* Au2S3 (Fdd2): DFT-PBEsol ΔH_f 0.02 eV/atom
* HgPd3 (Pm-3m, #221): DFT-PBE average DOS within approximately ±0.2 eV of the Fermi level 0.974 states/eV per atom, average band velocity magnitude at E_F 3.536 10⁵ m/s
* SnC (P63mc, #186), +1% biaxial strain in the (0001) plane: SevenNet-0 (machine-learned potential) volume per atom 16.7 Å^3/atom
* B6N5P (Amm2, #38): r2SCAN+rVV10 computed smallest direct gap 1.187 eV
* Sn2Si3C5 (Cm): MACE-MPA-0 (machine-learned potential) volume per atom 12.6 Å^3/atom
* BiSb3Se3Te3, sheet, +1.2% biaxial strain in its plane: HSE06@PBE computed energy band gap 0.94 eV
* Ga6P4SbAs (Pm, #6): HSE06@PBE computed smallest direct gap 1.228 eV
* ordered InSe0.5S0.5 (P-6m2, #187): rev-vdW-DF2 m_e* 0.09 m0
* GaIn2NAs2 (P3m1, #156), at 4.5 GPa: PET-OMat-S (machine-learned potential) volume per atom 21.8 Å^3/atom
* Li2HfVO4 (P4/mmm): DFT-PBEsol lattice parameter along the a axis 4.243 Å, lattice parameter c 4.062 Å, crystallographic density D_x 6.980 g/cm3, mean nearest-neighbour (NN) spacing 2.031 Å
* cubic perovskite PbSnO3 (Pm-3m): GW (G0W0 from PBE) computed smallest direct gap 3.278 eV [measured: PbSnO3 (Fd-3m): band gap 2.8 eV (powder, UV-vis diffuse reflectance)]
* Ti2LaKO6 (P4/mmm, #123), -0.8% biaxial strain in the (001) plane: DFT-PBE (remark: doubtful) m_e* 0.63 m0